crystal & space group & system & theory & remark & result & measured \\
\hline
rhombohedral intermetallic SrCaPt$_{3}$Zn & No. 160 & uniaxial [1$\bar{1}$00] strain of +1.5% & r2SCAN & without LO-TO splitting & ω$_{max}$(Γ) 217 cm^-1 & - \\
SiO2 & I-42d & +1% uniaxial strain along [110] & HSE06 & - & theoretical smallest direct gap 7.545 eV & unstrained SiO2 (P42/mnm): optical gap 8.75 eV (single crystal, 290 K, optical absorption threshold) \\
Bi2STeI2 & P3m1 & - & optB88-vdW & - & theoretical smallest direct gap 1.188 eV & - \\
orthorhombic intermetallic Ta$_{4}$NbMo$_{2}$ & No. 65 & - & PBEsol & - & longitudinal wave velocity of the polycrystalline aggregate 4.551 km s⁻¹; polycrystalline transverse sound velocity 1.931 km s⁻¹; Debye temperature Θ$_{D}$ from the average sound velocity 250.8 K & - \\
Co4ZrTaSi4 & Cmmm & +1.6% biaxial strain in the (001) plane, other dimensions held & PET-MAD-S 1.6 (machine-learned potential) & - & minimum optical phonon frequency ω$_{min}$ at the Γ point (imaginary modes negative) 69.45 cm^-1 & - \\
monoclinic Sb$_{4}$Se$_{4}$TeS & No. 10 & (001)-plane biaxial strain: -1.5%, cell clamped out of plane & HISS & - & theoretical smallest direct gap 0.448 eV & - \\
cubic intermetallic NiAl$_{2}$ & No. 225 & - & LDA & - & ΔE$_{f}$ -0.48 eV atom⁻¹ & - \\
trigonal strontium molybdenum fluoride SrMoF$_{6}$ & No. 149 & (11$\bar{2}$0) in-plane biaxial strain of +1.6% & HSE06 & doubtful: the cells may differ in a second way, such as a distortion that only some of them made, so their differences needn't come from the stated change & E$_{strain}$ 1.001 meV/atom; mean in-plane stress σ$_{∥}$ (positive = tensile) 0.776 GPa & - \\
tetragonal CuGeP$_{2}$ & No. 122 & - & r2SCAN & - & mean atomic volume 18.6 Å³ per atom & - \\
Lu4N2O3 & C2/m & - & MACE-MPA-0 (machine-learned potential) & - & ΔE$_{f}$ -2.81 eV atom⁻¹ & - \\
cubic magnesium cadmium sulfide MgCd$_{3}$S$_{4}$ & No. 215 & - & PBEsol & without LO-TO splitting & ω$_{max}$(Γ) 331 cm^-1 & - \\
tetragonal B$_{5}$N$_{2}$P$_{2}$As & No. 119 & - & PET-OMat-S (machine-learned potential) & - & compression modulus 191 GPa & - \\
Pb5S3Se2 & R-3m & -4.5% uniaxial strain along [0001] & r2SCAN & without LO-TO splitting & ω$_{max}$(Γ) 229 cm^-1 & - \\
cubic intermetallic Ir$_{7}$Rh & No. 225 & - & GFN1-xTB (tight binding) & without LO-TO splitting & ω$_{max}$(Γ) 164 cm^-1 & - \\
orthorhombic Mg$_{2}$ZnCdHf$_{2}$O$_{8}$ & No. 44 & - & PBE0 & - & Debye temperature Θ$_{D}$ from the average sound velocity 439.7 K & - \\
V4Cr3Fe & C2 & - & r2SCAN & - & ρ$_{calc}$ 7.201 g/cm3; mean nearest-neighbour distance 2.468 Å; unit-cell edge length a 4.958 Å; unit cell dimension b 8.266 Å; lattice parameter c 4.945 Å; β (conventional cell) 108.9 deg & - \\